| Crystal | Space group | Method | Atomic volume [Å³/atom] | experiment |
|---|---|---|---|---|
| ThAg2P2 | P-3m1 | DFT-r2SCAN | 21 | - |
| TiTaB4 | P6/mmm | DFT-PBE | 9 | - |
| RbAg(CN)2 | I4/mcm | DFT-r2SCAN | 22 | - |
| NiInF6 | P2/c | r2SCAN+U | 12 | - |
| Na3NiF6 | P21/m | r2SCAN+U | 12 | Na3NiF6 (P21/c): volume 12.11 Å³/atom (diffraction) |
| PdBF7 | P21 | DFT-r2SCAN | 14 | - |
| CsCrBr3 | C2/c | r2SCAN+U+rVV10 | 32 | CsCrBr3 (P63mc): volume 32.44 Å³/atom (diffraction) |
| BeF2 | P61 | DFT-r2SCAN | 13 | BeF2 (P6222): volume 12.43 Å³/atom (diffraction) |
| CrSeI | I41md | DFT-PBE | 27 | - |
| Cs2SnSe3 | C2/m | DFT-PBE | 43 | volume 41.20 Å³/atom (diffraction) |
| TaNbN3 | Pnma | DFT-r2SCAN | 10 | - |
| Cs2MoF4 | P4/mmm | r2SCAN+U | 26 | - |